Computed values

Q: What does PBE give for the Co-Zn-Al compound CoZn2Al4 (No. 63)?
A: The cell length a is 7.534 Å, the b-axis length is 6.465 Å and the c-axis lattice parameter is 8.650 Å.

Task: estimate the PBE result for Al2InGaO6 (R3).
Answer: hole effective mass mh* harmonically averaged over directions 1.771 m0

Q: What does r2SCAN give for the yttrium scandium aluminum nitride Y2ScAlN4 (No. 160)?
A: The effective mass of electrons is 0.28 m0.

Q: What does PET-OMAD-S (machine-learned potential) give for anatase (titania) (+1.5% biaxial strain in the (100) plane)?
A: The strain energy per atom is 4.421 meV/atom and the mean in-plane stress σ∥ (positive = tensile) is 4.043 GPa.

Q: What does PBE give for SnGeO4 (No. 65)?
A: The calculated Eg is 0.63 eV.

Task: estimate the PBEsol result for the gold indium gallium selenide AuInGa4Se8 (No. 216).
Answer: volume 22.9 Å3/atom

Q: What does r2SCAN+rVV10 give for Cr2ZrCN2 (No. 107) (-2.4% biaxial strain in the (001) plane)?
A: The total magnetic moment per atom is 0.86 Bohr magnetons per atom.

Experiment gives unstrained Ni5Ga3 (Cmmm) a volume of 11.92 Å³/atom (diffraction).
Task: estimate the WC result for delta-Ni5Ga3 (+1% uniaxial strain along [100]).
Answer: volume 11.6 Å3/atom

Task: estimate the PBEsol result for Mg3Zn5O8 (P3m1) (+1% uniaxial strain along [1-100]).
Answer: cell length a 3.277 Å, c-axis lattice parameter 20.60 Å, theoretical density 4.606 g cm⁻³, average distance from each atom to its closest neighbor 1.975 Å, minimum first-shell distance around Zn 1.976 Å and distance from Zn to its farthest first-shell neighbor 1.992 Å

As measured, unstrained SrBi2Ta2O9 (Cmc21) has a band gap of 3.94 eV (photoconductivity).
Q: What does SCAN give for paraelectric SBT (No. 139) (-3% biaxial strain in the (001) plane, other dimensions held)?
A: The calculated minimum direct band gap is 2.874 eV.

Q: What does r2SCAN give for MgPbHfTiO6 (No. 38) (at 6 GPa)?
A: The calculated minimum direct band gap is 3.317 eV.

Q: What does PBE+U give for the sodium vanadium iron oxide NaV3Fe2O8 (No. 160)?
A: The total magnetic moment per atom is 0.43 Bohr magnetons per atom.

Task: estimate the PBE+D3(BJ) result for PbZnSiS4 (No. 160) (at 4.5 GPa).
Answer: volumetric strain -10.29 %

Q: What does r2SCAN give for Zn5S3Se2 (No. 160)?
A: The effective mass of electrons is 0.17 m0.

Experimentally, unstrained TiAg (P4/mmm) has a volume of 17.17 Å³/atom (diffraction).
Q: What does PBEsol give for B11 TiAg (P4/nmm) (+1.5% uniaxial strain along [001])?
A: The volume is 16.7 Å3/atom.

In experiments on CuZn (Pm-3m), the band gap is 0 eV (metallic, no gap).
Task: estimate the optB86b-vdW result for B2 CuZn.
Answer: calculated Eg 0.00 eV

Q: What does WC give for NaCl-type gadolinium monosulfide (remark: not the ground state)?
A: The DOS within ~0.2 eV of EF is 0.771 states/eV per atom, the ⟨vF⟩ is 4.620 10⁵ m/s, the spin polarisation in the vicinity of the Fermi level is -50.73 % and the maximum atom-resolved spin moment is 6.805 Bohr magnetons.

Q: What does PBE give for InGaPAs (Pmn21) (-1% biaxial strain in the (001) plane)?
A: The hole effective mass mh* harmonically averaged over directions is 0.060 m0, the strain energy per atom is 1.587 meV/atom and the mean in-plane stress σ∥ (positive = tensile) is -0.980 GPa.

Task: estimate the PBEsol result for Zr3Se (P6322).
Answer: ΔEf -0.41 eV per atom

Task: estimate the MS2 result for Ga3Al3As2Sb4 (No. 8) (-2.4% biaxial strain in the (100) plane).
Answer: hole effective mass mh* harmonically averaged over directions 0.202 m0

Task: estimate the LDA result for TaWSe4 (P-6m2).
Answer: DOS within ~0.2 eV of EF 0.445 states/eV per atom

Q: What does RPBE give for SiPd (No. 216)?
A: The DOS within ~0.2 eV of EF is 0.463 states/eV per atom and the ⟨vF⟩ is 9.326 10⁵ m/s.

In experiments on Si0.5Ge0.5 (diamond-type random alloy, Fd-3m), the highest zone-centre phonon is 490 cm⁻¹ (film, 300 K, Raman scattering).
Task: estimate the Tersoff (force field) result for zinc-blende SiGe (+2.25% shear strain between [110] and [001]) (remark: without LO-TO splitting).
Answer: top zone-centre optical mode 452 cm^-1

Experimentally, Fe (Fm-3m) has a volume of 11.89 Å³/atom (diffraction).
Q: What does PBEsol give for fcc iron (remark: not the ground state; doubtful)?
A: The volume is 9.9 Å3/atom.

Q: What does WC give for Na3AlF6 (sodium aluminum fluoride) (No. 225)?
A: The calculated minimum direct band gap is 6.206 eV.

Q: What does r2SCAN give for Zn7S6Se (No. 44) (-1% biaxial strain in the (001) plane)?
A: The effective mass of electrons is 0.19 m0.

Task: estimate the PBEsol result for the yttrium gallium aluminum nitride YGaAl2N4 (No. 8).
Answer: volume 12.4 Å3/atom

Task: estimate the PBE result for the titanium tantalum niobium oxide TiTa2NbO8 (No. 35).
Answer: ΔEf -2.73 eV per atom

Task: estimate the PBEsol result for LiCa2ReO6 (Fm-3m).
Answer: theoretical density 5.526 g cm⁻³, average distance from each atom to its closest neighbor 2.037 Å, cell length a 7.628 Å and average distance from the Ca site to its 12 nearest neighbors 2.697 Å

Experimentally, BaSrTi2O6 (alloy, Pm-3m) has a smallest direct gap of 3.96 eV (film, optical transmittance).
Task: estimate the GW (G₀W₀@PBE) result for BaSrTi2O6 (BST50) (No. 99).
Answer: calculated minimum direct band gap 3.920 eV

Q: What does SevenNet-l3i5 (machine-learned potential) give for hexagonal MnCoGe (No. 194) (+1.6% biaxial strain in the (0001) plane)?
A: The strain energy per atom is 6.628 meV/atom and the mean in-plane stress σ∥ (positive = tensile) is 5.110 GPa.

Task: estimate the LDA result for Tl2ClBr (No. 99).
Answer: Debye temperature from elastic wave velocities 156.7 K